First-principles data

HSE06 predicts that CuSnF6 in P-1 (-4.5% axial strain in the [010] direction) (remark: without LO-TO splitting) has a maximum zone-center phonon frequency (no LO-TO splitting) of 632 cm-1. PBEsol gives MgYAuGa in F-43m (ε = +2% along [110], all other strain components zero) a lowest optical phonon frequency at Γ (imaginary shown as negative) of 79.35 cm-1. r²SCAN+D3(BJ) gives ZnCdSn3O8 in Cm a maximum phonon frequency at Γ (simulation cell) of 679.0 cm-1. optB88-vdW predicts that Ti6MoWCo4 in I4/mmm has a formation energy per atom of -0.3 eV per atom. HSE12 gives SrMg3Cu2 in P6/mmm a near-Fermi-level density of states (DOS, window half-width ≈ 0.2 eV) of 0.477 states/eV per atom. r2SCAN gives β-Ga2O3 in C2/m (-1% biaxial strain in the (001) plane) (remark: without LO-TO splitting) a maximum zone-center phonon frequency (no LO-TO splitting) of 768 cm-1. Measurements on unstrained Ga2O3 (β, C2/m) find a highest zone-centre phonon of 766.7 cm⁻¹ (298 K, Ag(10), highest Raman-active mode). HSE06 predicts that RbHI2 in I4/mcm has a computed minimum direct band gap of 4.714 eV, a Hill shear modulus of 4.36 GPa, a VRH-averaged elastic modulus E of 11.11 GPa, an elastic stiffness c11 of 15.88 GPa, an elastic stiffness c12 of 8.44 GPa and an elastic stiffness c13 of 4.41 GPa. PBEsol gives pyrite platinum pernitride (+1.5% axial strain in the [001] direction) (remark: without LO-TO splitting) a maximum zone-center phonon frequency (no LO-TO splitting) of 904 cm-1. Experiment gives unstrained PtN2 (Pa-3) a highest zone-centre phonon of 891 cm⁻¹ (Raman). HSE06 gives KLi2Bi in Pmmn a computed energy gap of 0.8 eV. r2SCAN gives GePb2 in P3m1 a mean atomic volume of 35 Å³/atom. PBEsol gives AuNi5 in Cmmm a magnetic moment of 0.5 μ_B/atom. r²SCAN+SOC gives InGa2Al3Sb6 in P3m1 (+2% biaxial strain in the (11-20) plane, other dimensions held) a total energy per atom referenced to zero strain of 9.231 meV atom⁻¹ and an average in-plane normal stress (+ tensile, − compressive) of 2.325 GPa. PET-OMat-S+D3(BJ) (machine-learned potential) gives InAl5P6 in C222 a formation energy per atom of -0.5 eV per atom. PBEsol predicts that Z-phase NbCrN (+4.5% shear deformation between [100] and [001]) has a lowest optical phonon frequency at Γ (imaginary shown as negative) of 138.2 cm-1. HSE06 predicts that TiZrC in P3m1 has a mean atomic volume of 15 Å³/atom. HSE06 gives Ru3Ni2 in Cmmm a mean atomic volume of 12 Å³/atom. r2SCAN predicts that CrB-type YGe in Cmcm (-2.4% uniaxial strain along [100]) has a near-Fermi-level density of states (DOS, window half-width ≈ 0.2 eV) of 0.492 states/eV per atom, an average vF of 4.670 10⁵ m/s and a σ_uniaxial (tensile > 0) of -2.970 GPa. r2SCAN predicts that Li2CdSiSe2STe in Cm ((001) plane strained biaxially by +2.4%, remaining dimensions unchanged) has a total energy per atom referenced to zero strain of 7.693 meV atom⁻¹ and an average in-plane normal stress (+ tensile, − compressive) of 1.993 GPa. SG4 gives TiCu4ZnAl2 in P4/mmm a near-Fermi-level density of states (DOS, window half-width ≈ 0.2 eV) of 0.401 states/eV per atom. r2SCAN predicts that CuInSn in P4_2/mmc has a computed energy gap of 0.0 eV. HSE06 predicts that H2CdO2 in Cm has a computed energy gap of 3.4 eV. In experiments on H2CdO2 (P-3m1), the band gap is 4.45 eV (nanostructure, 40 nm, optical absorption). r2SCAN predicts that Al2B4As3PSb2 in Cm has a formation energy per atom of 0.0 eV per atom. PBEsol gives CsNO3 (cesium nitrate) in R3m an elastic stiffness c33 of 10.41 GPa, an elastic stiffness c44 of 4.90 GPa, a ν (Hill average) of 0.333, a vL (polycrystal) of 2.454 km s⁻¹, a polycrystalline transverse sound velocity of 1.228 km s⁻¹ and a Debye characteristic temperature from elastic data of 149.8 K. r2SCAN gives KRb3BeP2 in R3m a mean atomic volume of 35 Å³/atom.